DFT results

Within optB88-vdW, 1T-PtS2 in P-3m1 (-1.5% biaxial strain in the (10-10) plane) is found to have a softest optical mode frequency at q = 0 (negative if unstable) of 286.4 1/cm. Within DFT-HSE06, C15 TaCr₂ (uniaxial strain ∥ [111]: +2%) (remark: without LO-TO splitting) is found to have a top zone-centre optical mode of 412 1/cm. the beryllium copper indium selenide BeCuInSe₃ in Cm (same cell size and shape as BeCuGaSe₃) was studied in PBE0, where its calculated minimum direct band gap equals 2.349 eV. TiCu₂ intermetallic in P4/nmm was studied in OFR2, where its calculated band gap E_g equals 0.00 eV. Within DFT (LDA), MgCdSi2As4 in I-4 is found to have an average electron effective mass of 0.19 m_e. the lanthanum yttrium scandium oxide La₂YScO₆ in P6̄m2 was studied in r2SCAN+D3(BJ)-ATM, where its volume equals 19.6 Å³/atom. Measurements on unstrained ZnSe (P63mc) find a volume of 22.39 Å³/atom (diffraction). hexagonal ZnSe (biaxially strained by -1% in the (112̄0) plane) was studied in Stillinger-Weber (force field), where its volume equals 22.5 Å³/atom. the potassium niobium fluoride KNbF₆ in Fm3̄m was studied in DFT-HSE06 (remark: without LO-TO splitting), where its top zone-centre optical mode equals 692 1/cm. Y₂MgAl intermetallic in P4/mmm was studied in DFT (LDA), where its ΔH_f equals -0.30 eV per atom. Within DFT-HSE06, BaSrBiSbO₆ in Cm is found to have a ΔH_f of -2.08 eV per atom. Within r2SCAN+rVV10, Zr6N2O in P-31m is found to have an electronic density of states near the Fermi level (within about 0.2 eV) of 0.736 states/eV per atom. CaPd₂AgZn₂ intermetallic in P3̄m1 was studied in DFT-PBEsol, where its compression modulus equals 75 GPa. Al4CO4 in Cmc21 (+0.75% uniaxial strain along [001]) was studied in DD-RSH-CAM, where its calculated minimum direct band gap equals 6.776 eV. Within vdW-DF3-opt1, the calcium fluoride CaF₂ in Fm3̄m ([110], [001] shear strain component = +2.25%) is found to have an E_strained − E_unstrained of 0.717 meV per atom and a σ_shear of 0.771 GPa. the tantalum niobium boride Ta₂NbB₄ in Immm was studied in SevenNet-l3i5 (machine-learned potential), where its ΔH_f equals -0.78 eV per atom. Within TM, the zinc antimonide ZnSb₂ in I4₁22 is found to have an electronic density of states near the Fermi level (within about 0.2 eV) of 0.060 states/eV per atom. Ta₃Pb intermetallic in P4/mmm was studied in DFT-PBEsol, where its electronic density of states near the Fermi level (within about 0.2 eV) equals 0.563 states/eV per atom and its average Fermi velocity equals 4.122 10⁵ m/s. When InSn (phase not stated) is measured, the band gap is 0 eV (a metal, no gap). Within optB86b-vdW, InSn intermetallic in P6₃/mmc is found to have a calculated band gap E_g of 0.00 eV. When SiC (R3m) is measured, the volume is 10.35 Å³/atom (diffraction). Within vdW-DF3-opt2, SiC in Cmmm is found to have a volume of 14.6 Å³/atom. Within DFT-r2SCAN, Zr2SiGeO8 in I-4m2 is found to have a volume of 11.4 Å³/atom. Sc₂SeS in R3̄m was studied in MACE-MPA-0 (machine-learned potential), where its arithmetic mean of the Voigt and Reuss shear moduli equals 48.56 GPa, its Young's modulus E in the Hill approximation equals 121.8 GPa, its C11 equals 155.8 GPa, its C12 equals 45.26 GPa, its C13 equals 54.05 GPa and its C33 equals 125.0 GPa. Within DFT-r2SCAN, GeSi₃C₃Sn in Cm (biaxially strained by -0.5% in the (010) plane) is found to have an E_strained − E_unstrained of 0.794 meV per atom and a mean biaxial stress (tension positive) of -1.758 GPa. Within MS1, the copper nickel hydride CuNiH₃ in Pm3̄m (same cell size and shape as LiNiH₃) is found to have an electronic density of states near the Fermi level (within about 0.2 eV) of 0.154 states/eV per atom and a largest atomic spin magnetic moment of 0.000 Bohr magnetons. Co₂NiSi₃P₆ in C2 was studied in DFT-r2SCAN, where its ΔH_f equals -0.25 eV per atom.